| Crystal | Symmetry | System | Theory | Remark | Result | lab value |
|---|---|---|---|---|---|---|
| HfZrPd4In2 | P-6m2 | - | DFT (PBEsol) | - | near-Fermi-level density of states (DOS, window half-width ≈ 0.2 eV) 0.594 states/eV per atom; G_Hill 44.15 GPa; VRH Young's modulus 121.0 GPa; C11 236.1 GPa; C12 124.1 GPa; C13 106.9 GPa | - |
| V2FeGa | Ama2 | (110) surface, 5.6 Å film | DFT (PBEsol) | doubtful | work function φ 4.5 eV | - |
| Ir8Te5S7 | P1, triclinic | - | DFT (PBEsol) | - | formation energy -0.1 eV per atom | - |
| Mn2AuC | R-3m, rhombohedral | (11-20) face, d_slab = 5.8 Å | MACE-MPA-0 (machine-learned potential) | - | γ_surf 1.9 J m⁻² | - |
| Mg5Sc4 | I4/mmm, tetragonal | - | r²SCAN+rVV10 | doubtful: the average over energy may be far from the value at the Fermi level itself, and can even change the other way | near-Fermi-level density of states (DOS, window half-width ≈ 0.4 eV) 0.909 states/eV per atom | - |
| TaPd3 | Pmmn, orthorhombic | (0 0 1) face, d_slab = 14.5 Å | r2SCAN meta-GGA | - | γ_surf 1.8 J m⁻² | - |
| CaPbO3 | Pnma | (001) surface, 8.5 Å film | r2SCAN meta-GGA | - | E_vac − E_VBM 6.3 eV | - |
| BaCaGe | Pnma, orthorhombic | (1 0 0) face, d_slab = 8.5 Å | r²SCAN+SOC | doubtful: it includes the strain energy of another functional's geometry | γ_surf 0.9 J m⁻² | - |
| In5GaP4Sb2 | Cm, monoclinic | substitutional Pb impurity at the In site (PbIn) (site 2 of 5), sublattice concentration 1/15 | PET-MAD-S 1.6+D3(BJ) (machine-learned potential) | - | substitution energy 1.0 eV | - |
| γ-Nb4N3 | I4/mmm | Y substituting for Nb (5-fold site), 1 in 20 | HSE06 hybrid DFT | doubtful: it includes the strain energy of another functional's geometry | substitution energy -0.4 eV | - |
| CaFeC | P4/nmm, tetragonal | (1 0 1) face, d_slab = 12.6 Å | r2SCAN meta-GGA | - | near-Fermi-level density of states (DOS, window half-width ≈ 0.2 eV) 0.576 states/eV per atom | - |
| Ag4ZnIn2 | C2/m, monoclinic | (0 0 1) face, d_slab = 14.6 Å | SG4 | - | work function φ 3.9 eV | - |
| Cs3ReO5 | Cmcm, orthorhombic | neutral O vacancy (VO) (site 2 of 3), 36-atom supercell, elemental reference states | MACE-MPA-0 (machine-learned potential) | - | formation enthalpy 3.1 eV | - |
| Ga5P3As2 | Imm2 | neutral Ga vacancy (next to 3 As and 1 P), 50-atom cell | HSE06 hybrid DFT | - | calculated largest gap near EF 1.339 eV; calculated HOMO-LUMO gap 0.000 eV; maximum local spin moment 0.272 μB | undoped GaAs0.4P0.6 (alloy, F-43m): band gap 2.1 eV (300 K) |
| InB4PSb4 | I-4 | neutral Sb vacancy, 30-atom cell, from the pure elements | N12 | doubtful: it includes the strain energy of another functional's geometry | formation enthalpy 1.8 eV | - |
| Ga3P2As | C2/m, monoclinic | neutral P vacancy (VP) (next to 1 As and 3 Ga), 36-atom supercell, elemental reference states | WC | doubtful: it includes the strain energy of another functional's geometry | formation enthalpy 2.1 eV | - |